Computed values

At the PBE+U level, Na2MnNiO3 in P2_12_12_1 shows a net magnetization of 0.00 μB per atom.
At the DFT (r2SCAN) level, MnFe2Pd4Ni5 in Pmm2 ((100) plane strained biaxially by -1.2%) shows a net magnetization of 1.24 μB per atom.
At the DFT (PBE) level, MnFeCo3Ni3 in R-3m shows a net magnetization of 1.40 μB per atom.
At the optB88-vdW level, Mn2Ni4AuSi in R-3m shows a net magnetization of 0.96 μB per atom.
According to DFT (PBE), hexagonal Laves phase ScFe2 ((10-10) plane strained biaxially by -2%) has a net magnetization of 0.75 μB per atom. As measured, ScFe2 (P63/mmc) has a net moment of 0.773 μB/atom (at 4 K, from magnetisation isotherms, on a powder).
At the PBE+U level, V2SiO5 in Cmc2_1 shows a net magnetization of 0.00 μB per atom.
At the DFT (PBE) level, Fe5B2Ge in I4/mcm (same cell size and shape as Fe5B2Si) shows a net magnetization of 1.10 μB per atom.
According to DFT (PBEsol), VFe3N in P4/mmm ((110) plane strained biaxially by -1%) (remark: doubtful) has a net magnetization of 0.73 μB per atom.
According to DFT (PBE), Mn6GaBi in P-6m2 (+0.8% uniaxial strain along [0001]) has a net magnetization of 1.34 μB per atom.
At the hybrid DFT (HSE06) level, Mn2STe in Pm (+1.5% uniaxial strain along [100]) shows a net magnetization of 0.00 μB per atom.
At the DFT (PBEsol) level, TaRuAgCo in Pmmm shows a net magnetization of 0.19 μB per atom.
At the DFT (PBE) level, EuTlSSe in R3m shows a net magnetization of 1.53 μB per atom.
According to r2SCAN+rVV10, Co6Pd in C2/m has a net magnetization of 1.63 μB per atom.
At the PBE+U level, NaSiVO5 in C2/c shows a net magnetization of 0.00 μB per atom.
At the DFT (r2SCAN) level, MgMn3Te4 in P-4m2 shows a net magnetization of 0.00 μB per atom.
According to DFT (PBEsol), CoFeB in Ima2 (+1.6% biaxial strain in the (001) plane, other dimensions held) has a net magnetization of 1.00 μB per atom.